Calculated properties

According to PBE+D3(BJ), Ga₄TeSeS₂ (P3m1) has an average volume per atom of 24.3 Å³/atom. According to DFT-PBEsol, Al₆P₅As (P3m1) has an average volume per atom of 20.9 Å³/atom. At the DFT-PBE level, the strontium zirconium nitride SrZrN₂ (R3̄m) ((0001)-plane biaxial strain: -1.6%) shows an average volume per atom of 14.3 Å³/atom. According to DFT-PBEsol, HfGe2SiO8 (Cmmm) has an average volume per atom of 9.7 Å³/atom. At the PET-OMat-S (machine-learned potential) level, Hf4CN3 (Cmmm) (-1.5% uniaxial strain along [010]) shows an average volume per atom of 11.8 Å³/atom. According to DFT (LDA), ZnWO4 (I41/a) (remark: doubtful: it relaxed to a cell whose proportions differ from the given one's by over 8%) has an average volume per atom of 10.3 Å³/atom. In experiments on ZnWO4 (P2/c), the volume is 11.03 Å³/atom (diffraction). According to DFT-PBE, the molybdenum boride MoB₂ (P6₃/mmc) (at 8 GPa) has an average volume per atom of 9.0 Å³/atom. Experiment gives MoB2 (P6/mmm) at ambient pressure a volume of 8.36 Å³/atom (diffraction). At the MACE-MPA-0 (machine-learned potential) level, the lanthanum scandium aluminum oxide LaScAl₂O₆ (Imm2) (at 3 GPa) shows an average volume per atom of 10.4 Å³/atom. At the PET-MAD-S 1.6 (machine-learned potential) level, AuAlSb₄O₁₂ (P2/m) ((010)-plane biaxial strain: -0.8%) shows an average volume per atom of 12.0 Å³/atom. At the rev-vdW-DF2 level, ordered WSe₀.₅Te₁.₅ (P3m1) (-1.2% [112̄0] uniaxial strain) shows an average volume per atom of 24.1 Å³/atom. At the DFT-PBEsol level, the Ag-Cu-Al compound Ag₃Cu₄Al₃ (P3m1) ((0001)-plane biaxial strain: +1.5%) shows an average volume per atom of 14.4 Å³/atom. According to DFT-PBEsol, hcp Rh (P63/mmc) (at 1.5 GPa) has an average volume per atom of 13.5 Å³/atom. Experiment gives Rh (Fm-3m) at ambient pressure a volume of 13.75 Å³/atom (diffraction).